DFT results

DFT-LDA run on CoSiTi (Pnma) finished: volume per atom = 12.4 Å^3/atom
DFT-LDA run on Mo2S3Se (P2_1/m), +2.4% (001) biaxial strain finished: volume per atom = 18.3 Å^3/atom
EAM (force field) run on MoW (Ama2), +1.6% (010) biaxial strain finished: E_strain = 11.94 meV/atom, mean biaxial stress (tension positive) = 7.190 GPa
PBE+D3(BJ) run on HfS4Zr (P-3m1), +3% (0001) biaxial strain finished: lowest Γ-point phonon frequency excluding acoustic modes (imaginary reported as negative) = 28.00 cm-1
HSE06 hybrid DFT run on Cd5Se4Te (I-4m2) finished: calculated minimum direct band gap = 1.250 eV [measured: CdSe0.8Te0.2 (alloy, P63mc): band gap 1.56 eV (film, optical absorption)]
r2SCAN+rVV10 run on MgMn (Pm-3m) (remark: not the ground state) finished: largest atomic spin magnetic moment = 4.050 μB
r2SCAN+rVV10 run on tungsten ditelluride, ultrathin sheet finished: calculated band gap = 1.16 eV
DFT (PBEsol) run on CuRuTiW (P4mm) finished: electronic DOS in a window of about ±0.2 eV centered on the Fermi energy = 0.704 states/eV per atom, ⟨v_F⟩ = 3.272 10⁵ m/s
r2SCAN+D3(BJ) run on GeSSe3Sn (P3m1), +2% uniaxial strain parallel to [1-100] finished: unit cell dimension a = 3.720 Å, c = 12.15 Å, ρ = 5.316 g cm⁻³, mean nearest-neighbour (NN) spacing = 2.589 Å, smallest first-neighbour distance of tin = 2.575 Å, first-shell Sn bond distance (max.) = 2.688 Å
r2SCAN meta-GGA run on La2O5Ti (Pnma), +0.8% uniaxial strain parallel to [100] finished: volume per atom = 15.5 Å^3/atom [measured: unstrained La2O5Ti (Pnma): volume 15.47 Å³/atom (diffraction)]
PBE+D3(BJ) run on Se5Te3W4 (Cm) finished: smallest first-neighbour distance of selenium = 2.531 Å, first-shell Se bond distance (max.) = 2.554 Å
DFT (PBEsol) run on Co3Ni3Pt2 (P-4m2), under biaxial strain of +2% in the (001) plane, other dimensions fixed finished: mean nearest-neighbour (NN) spacing = 2.563 Å, smallest first-neighbour distance of cobalt = 2.557 Å, first-shell Co bond distance (max.) = 2.605 Å